DFT results

- o-ZrRuP: PBEsol volume 15 Å³ per atom
- MoTe2 (001) surface (space group #205), 13.5 Å film: PBE (remark: doubtful: the cells may differ in a second way, such as a distortion that only some of them made, so their differences needn't come from the stated change) surface energy -0.1 J/m²
- ordered In0.5Ga0.5S (space group #164), under +0.75% of biaxial strain in the (0001) plane: PBE+D3(BJ) lattice constant a 3.751 Å, lattice constant c 15.80 Å
- Sb2Ge3O9 (space group #176), 2D sheet, 2 layers: LDA electron affinity 2.3 eV
- BaSr4 (space group R-3m): r2SCAN lattice constant a 4.355 Å, lattice constant c 53.34 Å, density 2.774 g/cm³, mean distance to the nearest neighbour 4.311 Å, shortest distance between two atoms 4.300 Å
- CoNiCu2 (space group P4mm), Ir substituting for Cu (next to 8 Cu and 4 Ni), under -3.6% of biaxial strain in the (001) plane, 1 in 18: LDA density of states within about 0.4 eV of the Fermi level 0.877 states/eV per atom, spin polarisation near the Fermi level -43.67 %, net spin moment of the cell 17.89 μB, largest spin moment on one atom 1.559 μB
- SnPtS2Se2 (space group #6): PBE+D3(BJ) computed smallest direct gap 0.583 eV
- Ga2AlBN2P2 (space group #6): PET-OMat-S (machine-learned potential) bulk modulus 123 GPa
- HfTi3O8 (space group Cmmm), neutral O vacancy (site 1 of 3), 24-atom cell, from the pure elements: MACE-MPA-0+D3(BJ) (machine-learned potential) defect formation energy 4.7 eV
- In (110) surface (space group #139), 13.5 Å film: PBEsol work function 4.0 eV [expt.: In (I4/mmm): work function 4.1 eV (approximate)]
- InAlAsSb (space group R3m), neutral In vacancy, 28-atom cell, from the pure elements: PBE defect formation energy 1.3 eV
- Ga2AlSbAs2 (space group P3m1), (11-20) surface, 6.2 Å film: PBEsol mean distance to the nearest neighbour 2.488 Å, distance between the film's outermost nuclei 4.971 Å, shortest distance between two atoms 2.432 Å
- InScGa2Al2N6 (space group #8): LDA (remark: doubtful: it includes the strain energy of another functional's geometry) energy of mixing from InGa3Al2N6 and InSc3Al2N6 in the Cm structure 13.42 meV/atom
- GeAs2-type SiP2, 2D sheet, 1 layer: LDA hole mass (harmonic mean over directions) 1.817 m_e
- SiH (space group #164): rev-vdW-DF2 volume 16 Å³ per atom [expt.: volume 17.15 Å³/atom (diffraction)]
- 3R-GaSe, 2D sheet, 2 layers: PBE+D3(BJ) electron affinity 4.0 eV [expt.: GaSe (phase not stated): electron affinity 3.35 eV]
- ScGa3C3 (11-20) surface (space group #187), 6.9 Å film: PBEsol electron affinity 3.5 eV
- Ti4VN5 (001) surface (space group #71), 22.2 Å film: LDA work function 3.5 eV
- Ge2SiN4 (space group #11), Bi_Ge (site 2 of 2), 1 in 8: PBE+D3(BJ) (remark: doubtful: it includes the strain energy of another functional's geometry) substitution energy 4.9 eV
- LiGaS2 (space group #160), Ga_i[0], 28-atom cell, from the pure elements: MACE-MPA-0 (machine-learned potential) defect formation energy 1.0 eV
- vulcanite (CuTe), 2D sheet, 4 layers: r2SCAN+D4 density of states within about 0.2 eV of the Fermi level 0.357 states/eV per atom
- wurtzite CdS, Li_i[0], 36-atom cell, Cd-rich: PBE+D3(BJ) (remark: doubtful: it includes the strain energy of another functional's geometry) defect formation energy -0.1 eV
- calcite-type CrBO3, Fe_Cr, 1 in 8: r2SCANh computed gap between filled and empty levels 2.752 eV, net spin moment of the cell 26 μB, largest spin moment on one atom 4.016 μB
- Ta3CN2 (space group #38): PBEsol energy of formation -1.0 eV per atom